Computed values

compound	symmetry	case	method	result	experimental value
Ba2CdSeO6	Fm-3m	-	r2SCAN meta-GGA	bulk modulus 130 GPa	-
In₂BNP₂	Cm, no. 8	-	GGA-PBEsol	formation energy -0.1 eV per atom	-
U₃RuRh₂Sn₃	P-6, no. 174	(0001)-plane biaxial strain: +1%	MACE-MPA-0 (machine-learned potential)	energy relative to the unstrained cell 1.748 meV/atom; mean in-plane stress, positive in tension 1.297 GPa	-
CoAg₂	I4/mmm, no. 139	-	GGA-PBEsol	formation energy 0.3 eV per atom	-
V5In4	I4/mmm	-	r2SCAN meta-GGA	formation energy 0.2 eV per atom	-
Li₃VO₄	I4/mmm, no. 139	same cell size and shape as Li₃NbO₄	r2SCAN meta-GGA	calculated smallest direct gap 0.461 eV	unstrained Li3VO4 (Pmn21): optical gap = 3.87 eV (single crystal, UV-visible transmission edge)
Rb2SbSeCl5	I4mm	+3.38% shear strain between [110] and [001]	HSE06 hybrid DFT	mean distance to the nearest neighbour 2.706 Å; shortest distance from Cl to its first shell of neighbours 2.454 Å; longest distance from Cl to its first shell of neighbours 2.458 Å	-
Co₂PdPt₂	C2/m, no. 12	-	EAM (force field)	bulk modulus 241 GPa	-
La2Fe2SiGe3	Pm	-	r2SCAN meta-GGA	density of states within about 0.4 eV of the Fermi level 0.525 states/eV per atom	-
VP	I41md	-	r2SCAN meta-GGA	elastic constant C44 125.3 GPa; Poisson's ratio (Hill average) 0.236; longitudinal speed of sound in a polycrystal 8.181 km/s; transverse speed of sound in a polycrystal 4.807 km/s; elastic Debye temperature 671.6 K	-
Ti₄AlC₂Te	P-6m2, no. 187	-	DFT-LDA	density of states within about 0.2 eV of the Fermi level 0.308 states/eV per atom	-
Ag₂MnSiS₄	I-42m, no. 121	uud state	HSE06 hybrid DFT	magnetic moment 0.2 μB per atom	-